Computed values

crystal; symmetry; case; lab value; method; theoretical band gap [eV]
LaO2; Fm-3m; -; -; HSE; 0.00
ScAl6GaN8; P3m1; +1.2% uniaxial strain along [0001]; -; DD-RSH-CAM; 4.71
LaNi4Ge; Cmmm; -; -; PBEsol+DMFT; 0.00
Cd2Ge3O8; C2/m; +2.4% uniaxial strain along [100]; -; HSE; 3.47
KFeAlH6; P312; -; -; HSE; 3.55
C20H18; C2; biaxial ε∥ = +3.6%, (001) plane; -; HSE06+D3; 3.99
Hg3Be5S7Se; P3m1; +2.4% biaxial strain parallel to (10-10), zero out-of-plane strain; -; CAM-B3LYP; 3.89
BaSrCuP2; Cmc2_1; biaxial ε∥ = +2%, (001) plane; -; HSE; 0.00
chrysene (C18H12); -; -; optical gap = 3.3 eV (20 K, transmission EELS); r²SCAN+D3(BJ); 2.53
Cr7Pb; I4/mmm; in the unit cell of Cr7Ga; -; PBEsol+DMFT; 0.00
Hf3TaS2Te5Se; Pm; +3% biaxial strain parallel to (010), zero out-of-plane strain; -; rVV10; 0.00
BaSr2AlO4F; I4/mcm; biaxial ε∥ = -2.4%, (110) plane; -; GGA-PBEsol; 4.47